Calculated properties

ScY<sub>3</sub>O<sub>6</sub> in R-3, #148, at 8 GPa / GGA-PBEsol / V/N: 13.2 Å3/atom
GaNi<sub>3</sub> in I4/mmm, #139 / optB86b-vdW (remark: doubtful: the average over energy may be far from the value at the Fermi level itself, and can even change the other way) / DOS within ~0.2 eV of E<sub>F</sub>: 1.307 states/eV per atom
HgSn<sub>2</sub>Pb<sub>2</sub>S<sub>5</sub> in Cm, #8, +1.5% biaxial strain in the (001) plane / GGA-PBEsol / E<sub>strained</sub> − E<sub>unstrained</sub>: 2.082 meV atom⁻¹ / mean biaxial stress (tension positive): 0.929 GPa
6H-SiC in P6<sub>3</sub>mc, #186, started as P63mc / non-SCC DFTB (tight binding) / V/N: 10.5 Å3/atom; vs experiment: volume = 10.36 Å³/atom (6-layer polytype, diffraction)